First-principles data

We ran r2SCAN on Mn2CoGe [F-43m, #216] and found that its net magnetization is 2.2 Bohr magnetons per atom. Measurements on Mn2CoGe (F-43m) find a saturation moment per atom of 0.7475 μB (polycrystal, 5 K, SQUID).
When Sr2GeO4 (strontium orthogermanate) [I4/mmm, #139] is calculated with r2SCAN, the Hill-averaged shear modulus GH is 80.37 GPa, the isotropic Young's modulus in the Voigt–Reuss–Hill (VRH) scheme is 200.6 GPa, the Poisson's ratio νH in the Hill approximation is 0.248, the polycrystalline P-wave velocity is 6.503 km/s, the polycrystalline shear wave velocity is 3.764 km/s and the θD^el is 528.4 K.
When GaB4As3PSb [P1, #1] ((100) plane strained biaxially by +1%) is calculated with TM, the theoretical Eg^dir is 1.764 eV.
We ran rVV10 on C4H11NO2Te [Pmn21, #31] (remark: without LO-TO splitting) and found that its top zone-centre optical mode is 3188 cm⁻¹.